When SiO2 (amorphous, fused quartz) is measured, the static permittivity is 3.9 (at 1 MHz). DFT (r2SCAN) predicts that silicon(IV) oxide (Cc, No. 9) has an εs of 4. DFT (r2SCAN) predicts that K₃BiTe₃ (P2₁3, No. 198) has a bulk modulus B0 of 12 GPa. DFT (r2SCAN) predicts that VS₃ (P1, No. 1) has a shear modulus of 10 GPa and a Young's modulus of elasticity of 27 GPa. Boltzmann equation in PET-MAD, on a structure that the potential relaxed and DFT didn't predicts that SrPt2S3 (P-4m2) (temperature: 300) has a relative weight of the Wigner coherence term in κ_lat at 300 K (BTE with an ML interatomic potential) of 1.14 %, a 4-phonon scattering normalised by total scattering for heat-transporting modes at 300 K (phonon Boltzmann equation, MLFF) of 8.8 %, a mean free path above which phonons carry half of the heat at 300 K (Boltzmann transport, machine-learned potential) of 43.0 nm, a lattice thermal conductivity κa at 300 K (Boltzmann transport, ML potential) of 8.34 W/mK, a lattice thermal conductivity along the b axis at 300 K from the Boltzmann transport equation with a machine-learning potential of 8.34 W/mK and a phonon thermal conductivity along the c axis at 300 K from the BTE with an ML potential of 3.61 W/mK. DFT (r2SCAN) predicts that the (10-1) surface of Li8Al16Nb5V3N32 (P1) has a surface formation energy of 1.8 J m-2. When HgSe (F-43m) is measured, the volume is 28.07 Å³/atom (diffraction). r2SCAN+D4 gives HgSe (Cmcm) a V/N of 30 Å³ per atom. phonons at Γ and the response to a field (r2SCAN+rVV10) gives Mg3BiN (Pm-3m) (temperature: 600, bands: hse06, carriers: holes, doping: 19) an AMSET input static dielectric constant ε0 of 26.1 and an effective polar optical phonon energy ħω_po of 42 meV. DFT (r2SCAN) predicts that a (11-20)-oriented ZnBeMn₂Ga₄Mo₃O₁₆ surface (P3m1, No. 156) has an E_vac − E_VBM of 5.1 eV. DFT (r2SCAN) gives a (1 0 0)-oriented CsGeBi surface (C222₁, No. 20) a surface formation energy of 0.1 J m-2. DFT (r2SCAN) predicts that KNa₈V₃O₃S₉ (Cc, No. 9) has a cutoff MFP giving half of the total lattice thermal conductivity at 300 K by the BTE with the r2SCAN meta-GGA of 10.6 nm and a relative weight of four-phonon processes in the scattering of heat-conducting phonons at 300 K (r2SCAN Boltzmann transport) of 24.7 %. r2SCAN+U predicts that LaCr₃O₆ (Cmcm, No. 63) has a maximum atomic magnetic moment μ_max of 2.43 μ_B, a Js of 0.00 T and a ferromagnetic stabilization energy relative to the lowest competing magnetic order of -41.1 meV per magnetic atom. r2SCAN, for the best-conducting or the mean polarisation predicts that SrHf2N3 (P-3m1) has a lowest plasmon excitation energy (polarization-averaged or polarized along the best-conducting direction) of 1.92 eV. r2SCAN+rVV10 predicts that ScIrSb (F-43m, No. 216) has a theoretical band-gap energy of 0.0 eV. DFT (r2SCAN) predicts that Al₄Rh₂O₉ (C2/m, No. 12) has an aa component of the lattice thermal conductivity tensor at 300 K (BTE with r2SCAN force constants) of 28.03 W/mK, a b-axis lattice thermal conductivity at 300 K from the Boltzmann transport equation with r2SCAN of 40.63 W/mK, a c-axis lattice thermal conductivity at 300 K from the Boltzmann transport equation with r2SCAN of 18.98 W/mK, a cutoff MFP giving half of the total lattice thermal conductivity at 300 K by the BTE with the r2SCAN meta-GGA of 64.6 nm, a direction-averaged phonon thermal conductivity of the isotopically pure crystal at 300 K from the Boltzmann transport equation with r2SCAN of 28.76 W/mK and a relative weight of four-phonon processes in the scattering of heat-conducting phonons at 300 K (r2SCAN Boltzmann transport) of 2.3 %. revTPSS gives ZrRuTe (F-43m) a density of 8.69 g cm⁻³. rev-vdW-DF2 gives TlBaPbBiAsF5 (P3m1) an enthalpy of formation of -2.3 eV/atom.